1. In4PtIrSr2 in No. 38: r2SCAN+rVV10 density of states within about 0.2 eV of the Fermi level 0.411 states/eV per atom
2. ordered Ba0.5Sr0.5F in No. 166, (0001) biaxial strain, ε = -1.5%: r2SCAN+SOC density of states within about 0.2 eV of the Fermi level 0.258 states/eV per atom, mean Fermi velocity 2.667 10⁵ m/s, energy relative to the unstrained cell 2.955 meV/atom, mean in-plane stress, positive in tension -1.134 GPa
3. BiIn2Ca in No. 12: hybrid DFT (HSE06) volume 28.4 Å³/atom
4. Zn5Cd2S4Se3 in No. 160: DFT (PBEsol) (remark: doubtful) static dielectric constant 10.0
5. Sc6CuAuIn4 in I4/mmm: hybrid DFT (HSE06) volume 21.2 Å³/atom
6. wurtzite GaP, 2 GPa: DFT (PBEsol) (remark: without LO-TO splitting) highest zone-center phonon 377 cm-1 [measured: GaP (zinc blende, F-43m) at ambient pressure: highest zone-centre phonon = 367 cm⁻¹ (Raman spectroscopy)]
7. ordered Sn0.2Ge0.8S0.4Te0.6 in No. 8: SevenNet-0 (machine-learned potential) (remark: doubtful: it relaxed to a cell whose proportions differ from the given one's by over 8%; without LO-TO splitting) highest zone-center phonon 246 cm-1
8. BiInNi2Ti2 in No. 122: DFT (PBEsol) elastic constant C33 216.2 GPa, elastic constant C44 57.99 GPa, highest zone-centre vibration of the computed cell 252.8 cm⁻¹, Poisson's ratio (Hill average) 0.288, longitudinal speed of sound in a polycrystal 4.965 km/s, transverse speed of sound in a polycrystal 2.710 km/s